Crystal & Space group & Functional & Remark & Formation energy from the elements [eV per atom] & measured \\
\hline
K4NiP2 & R-3m & r2SCAN meta-GGA & not the ground state & -0.40 & - \\
Sn$_2$Pt$_3$S$_4$Se$_6$ & P3m1 & r2SCAN+D3(BJ) & doubtful: it includes the strain energy of another functional's geometry & -0.47 & - \\
Nb$_3$VAu$_2$ & P-1 & PET-OMAD-S (machine-learned potential) & - & -0.08 & - \\
Ti$_2$SiGe & Pmc2$_1$ & PET-OMat-S (machine-learned potential) & - & -0.67 & - \\
CdHg$_2$S$_2$Se & R3m & HSE06 hybrid DFT & - & -0.39 & - \\
GeGa$_2$S$_4$ & I-4m2 & optB88-vdW & doubtful: it includes the strain energy of another functional's geometry & -0.47 & - \\
Ti$_3$MoCo$_3$Al & P-6m2 & PET-OMat-S (machine-learned potential) & - & -0.04 & - \\
pyrite-type RuS$_2$ & Pa-3 & r2SCAN+D3(BJ) & - & -0.81 & formation enthalpy = -206 kJ/mol \\
CrFe$_4$Rh & F-43m & SevenNet-0 (machine-learned potential) & - & -0.04 & - \\
Ti$_2$Al$_3$Pt$_3$ & R-3m & r2SCAN meta-GGA & - & -0.76 & - \\
C$_8$O$_4$S$_2$ & Pnnm & rVV10 & - & -0.19 & - \\
Li$_4$CdN$_2$ & C2/m & r2SCAN meta-GGA & - & -0.39 & - \\